First-principles data

- Hf2V2Si3Ge (space group Pm): SevenNet-l3i5 (machine-learned potential) average volume per atom 15.7 Å³ per atom
- monoclinic AlInO3 (space group C2/m, #12): GGA-PBE average volume per atom 11.3 Å³ per atom
- altaite (PbTe), -2% biaxial strain in the (001) plane: SevenNet-0 (machine-learned potential) average volume per atom 34.1 Å³ per atom [measured: unstrained PbTe (Fm-3m): volume 33.90 Å³/atom (diffraction)]
- monoclinic Sn2CdGeO4 (space group Cm, #8): rev-vdW-DF2 average volume per atom 17.6 Å³ per atom
- orthorhombic Al4SbAs3 (space group Amm2, #38): SevenNet-l3i5 (machine-learned potential) average volume per atom 25.5 Å³ per atom
- rhombohedral Ga2In3AsSb4 (space group R3m, #160): vdW-DF-cx average volume per atom 32.0 Å³ per atom
- Cd5Hg2SeTe6 (space group Imm2), +1% biaxial strain in the (001) plane: r²SCAN average volume per atom 34.5 Å³ per atom
- trigonal BaGeCO (space group P3m1, #156): SevenNet-0 (machine-learned potential) average volume per atom 17.7 Å³ per atom
- Zr3Hf5Si8 (space group Pmm2), at 2 GPa: GGA-PBE average volume per atom 17.6 Å³ per atom
- orthorhombic BeCa2F6 (space group Immm, #71): PBE+D3(BJ) average volume per atom 12.0 Å³ per atom
- rhombohedral Ce2SbBi (space group R-3m, #166): GGA-PBEsol average volume per atom 31.5 Å³ per atom
- cubic PbCrSr2O6 (space group Fm-3m, #225): r²SCAN average volume per atom 13.1 Å³ per atom
- tetragonal InTlCu2Se4 (space group I-4, #82), +1.2% uniaxial strain along [001]: GGA-PBE average volume per atom 26.1 Å³ per atom
- rhombohedral NbLiS3 (space group R3c, #161), +1.5% biaxial strain in the (0001) plane: GGA-PBE average volume per atom 20.0 Å³ per atom
- InTe (space group R3m): DFT-LDA average volume per atom 33.2 Å³ per atom [measured: InTe (Fm-3m): volume 29.22 Å³/atom (diffraction)]
- ScAgBr4 (space group P2/m), -2.4% uniaxial strain along [001]: vdW-DF-C09 average volume per atom 27.1 Å³ per atom
- rhombohedral Pb3P2O8: DFT-LDA average volume per atom 12.8 Å³ per atom [measured: Pb3P2O8 (C2/c): volume 13.90 Å³/atom (298 K, diffraction)]
- orthorhombic Mo2W (space group Fmmm, #69), +1% biaxial strain in the (100) plane: CHGNet 0.3.0 (machine-learned potential) average volume per atom 16.1 Å³ per atom
- trigonal CoMnTl2Br6 (space group P-3m1, #164): PET-OMat-S (machine-learned potential) average volume per atom 30.7 Å³ per atom
- MgPt (space group P213), -0.5% biaxial strain in the (001) plane: SevenNet-l3i5 (machine-learned potential) average volume per atom 16.5 Å³ per atom
- half-Heusler SnAuMg: WC average volume per atom 22.1 Å³ per atom [measured: volume 21.95 Å³/atom (diffraction)]
- trigonal Mo2S3Se (space group P3m1, #156), -3% uniaxial strain along [0001]: PBE+D3(BJ) average volume per atom 17.4 Å³ per atom
- cubic MoW7 (space group Pm-3, #200): EAM (force field) average volume per atom 16.6 Å³ per atom
- trigonal AlBN2 (space group P3m1, #156), at 4 GPa: GGA-PBEsol average volume per atom 8.1 Å³ per atom